DFT results

With r2SCAN+rVV10, we obtain for KCaCeSbO6 in R3 a volume of 14.1 Å³/atom. With r2SCAN+rVV10, we obtain for BaPtH4 in P4/m a volume of 13.8 Å³/atom. With r²SCAN, we obtain for MnS in P63/mmc a volume of 17.0 Å³/atom. Experimentally, MnS (F-43m) has a volume of 21.95 Å³/atom (diffraction). With vdW-DF3-opt2, we obtain for Y2GeI2 in R-3m a volume of 31.9 Å³/atom. Calculations on Ti3Sn4Ge2F24 in C2 with rev-vdW-DF2 yield a volume of 15.2 Å³/atom. With r²SCAN, we obtain for RbIO3 in R3m a volume of 18.7 Å³/atom. In experiments on RbIO3 (Pm-3m), the volume is 18.47 Å³/atom (diffraction). With r²SCAN, we obtain for SrMg2WN4 in I-42m a volume of 13.9 Å³/atom. With r2SCAN+U, we obtain for Li2TlFeF6 in R-3 a volume of 13.4 Å³/atom. Calculations on SrTl5 in Cmmm with GGA-PBEsol yield a volume of 28.8 Å³/atom. With r²SCAN, we obtain for SrGaGe in P-6m2 a volume of 24.9 Å³/atom. With r2SCAN+rVV10, we obtain for Na2ZnBr4 in Pc a volume of 29.8 Å³/atom. As measured, Na2ZnBr4 (Pnma) has a volume of 29.81 Å³/atom (diffraction). With r²SCAN, we obtain for Zr2CCl2 in P-3m1 a volume of 19.0 Å³/atom. Calculations on Y4PtGa12 in Im-3m with r²SCAN yield a volume of 18.5 Å³/atom. Calculations on LuPd2CdSb2 in P-4m2 with r²SCAN yield a volume of 22.4 Å³/atom. With r²SCAN, we obtain for TaH2 in P63mc a volume of 7.7 Å³/atom. Calculations on RbCuSe in Cmcm with r2SCAN+rVV10 yield a volume of 29.4 Å³/atom.